We ran HSE06 on Na2MnSnI6 in R3 and found that its maximum local spin moment is 4.713 Bohr magnetons.
When ScSrBa₂ in F4̄3m, #216 is calculated with r2SCAN, the volume is 47 Å³/atom.
We ran PBEsol on MgNaCsO₂ in C2/c, #15 and found that its formation energy from the elements is -1.8 eV per atom.
We ran PET-MAD-S 1.6 (machine-learned potential) on Cs₃FrI₄ in Cmmm, #65 and found that its bulk modulus B0 is 8 GPa.
When Al₅In₂Sb₇ in R3m, #160 is calculated with r2SCAN (remark: without LO-TO splitting), the maximum zone-center phonon frequency (no LO-TO splitting) is 328 cm⁻¹.
As measured, MgTe (P63mc) has a volume of 33.00 Å³/atom (diffraction). We ran PET-OMAD-S (machine-learned potential) on wurtzite MgTe and found that its volume is 33 Å³/atom.
We ran r2SCAN on Pt₃Cu in P4/mmm, #123 and found that its ρab (phonon-limited, 300 K) is 11.82 μΩ·cm, its phonon contribution to the c-axis resistivity at 300 K is 14.35 μΩ·cm, its electron-phonon mass enhancement parameter λ is 0.514 and its electronic mean free path ℓ at 300 K is 5.698 nm.
We ran PBE0-1/3 on Sn₃Si₂Ge in Imm2, #44 ((001) biaxial strain, ε∥ = -1.5%, ε⊥ = 0) and found that its wavenumber of the lowest-lying optical phonon at the Brillouin zone centre (negative if imaginary) is 67.69 cm⁻¹.
We ran WC on GaInPdBa in R3m, #160 and found that its wavenumber of the lowest-lying optical phonon at the Brillouin zone centre (negative if imaginary) is 76.31 cm⁻¹.
We ran PBEsol on HgZn4Te5 in R3m and found that its volume is 29 Å³/atom.
When KCrO2 in Cmcm is calculated with PBEsol, the computed bandgap energy is 1.5 eV.
We ran DD-RSH-CAM on GaCaH₅ in P2₁, #4 and found that its computed Eg (direct) is 4.691 eV.